Computed values

According to MACE-MPA-0 (machine-learned potential), MoSiC2 in P63mc ((0001) in-plane biaxial strain of +2%) (remark: without LO-TO splitting) has a highest phonon wavenumber at q = 0 (without LO–TO splitting) of 626 cm^-1.
At the MACE-MPA-0 (machine-learned potential) level, MgCd2CuO4 in P3m1 (remark: without LO-TO splitting) shows a highest phonon wavenumber at q = 0 (without LO–TO splitting) of 532 cm^-1.
According to PET-OMAD-S (machine-learned potential), Sc2ZrN2S2 in P-6m2 (remark: without LO-TO splitting) has a highest phonon wavenumber at q = 0 (without LO–TO splitting) of 696 cm^-1.
According to PET-OMAD-S (machine-learned potential), Sn2GeP4 in P21/m (remark: without LO-TO splitting) has a highest phonon wavenumber at q = 0 (without LO–TO splitting) of 389 cm^-1.
According to SevenNet-0+D3(BJ) (machine-learned potential), YGaAlN3 in I4mm (remark: without LO-TO splitting) has a highest phonon wavenumber at q = 0 (without LO–TO splitting) of 735 cm^-1.
According to DFT (PBE), Ga2S2Te in I41md (remark: without LO-TO splitting) has a highest phonon wavenumber at q = 0 (without LO–TO splitting) of 357 cm^-1.
According to DFT (PBEsol), PtNi2GeSi2 in Pmm2 (remark: without LO-TO splitting) has a highest phonon wavenumber at q = 0 (without LO–TO splitting) of 434 cm^-1.
According to PET-OMAD-S (machine-learned potential), Pb3Si2C3 in Amm2 (remark: doubtful: it relaxed to a cell whose proportions differ from the given one's by over 8%; without LO-TO splitting) has a highest phonon wavenumber at q = 0 (without LO–TO splitting) of 1161 cm^-1.
According to DFT (PBE), chalcopyrite MgSiN2 ((001) biaxial strain, ε∥ = +2.25%, ε⊥ = 0) (remark: without LO-TO splitting) has a highest phonon wavenumber at q = 0 (without LO–TO splitting) of 814 cm^-1. In the lab, unstrained MgSiN2 (wurtzite-derived orthorhombic, Pna21) shows a highest zone-centre phonon of 1026 cm⁻¹ (powder, Raman).
At the PET-MAD-S 1.6 (machine-learned potential) level, NaZnP in P63mc (remark: without LO-TO splitting) shows a highest phonon wavenumber at q = 0 (without LO–TO splitting) of 327 cm^-1.
At the MACE-MPA-0 (machine-learned potential) level, Zr2SiN3 in P-3m1 (remark: without LO-TO splitting) shows a highest phonon wavenumber at q = 0 (without LO–TO splitting) of 572 cm^-1.
At the MACE-MPA-0 (machine-learned potential) level, CuZnO2 in P-4m2 (remark: without LO-TO splitting) shows a highest phonon wavenumber at q = 0 (without LO–TO splitting) of 460 cm^-1.
According to DFT (PBE), TlAlPAs in R3m (remark: without LO-TO splitting) has a highest phonon wavenumber at q = 0 (without LO–TO splitting) of 355 cm^-1.
At the DFT (PBEsol) level, rock-salt KF (remark: without LO-TO splitting) shows a highest phonon wavenumber at q = 0 (without LO–TO splitting) of 183 cm^-1. As measured, KF (Fm-3m) has a highest zone-centre phonon of 185.8 cm⁻¹.
At the DFT (PBEsol) level, Zr4C3Si in P63/mmc (remark: without LO-TO splitting) shows a highest phonon wavenumber at q = 0 (without LO–TO splitting) of 633 cm^-1.
At the DFT (PBEsol) level, Rb4GaVF12 in P-3m1 (uniaxial [0001] strain of -3%) (remark: without LO-TO splitting) shows a highest phonon wavenumber at q = 0 (without LO–TO splitting) of 683 cm^-1.